r2SCAN run on rocksalt strontium polonide finished: lattice parameter along the a axis = 6.857 Å, theoretical density = 6.110 g/cm3, average nearest-neighbor distance = 3.429 Å, mean separation ⟨d⟩ between polonium and its 6 closest neighbors = 3.429 Å [expt.: a = 6.796 Å, density 6.3 g/cm³ (halite type)]
r2SCAN run on N6 Zn1 (#5) finished: lattice parameter along the a axis = 10.97 Å, cell parameter along the b axis = 5.633 Å, c-axis lattice parameter = 7.190 Å, theoretical density = 2.516 g/cm3, average nearest-neighbor distance = 1.279 Å, β (conventional cell) = 117.4 °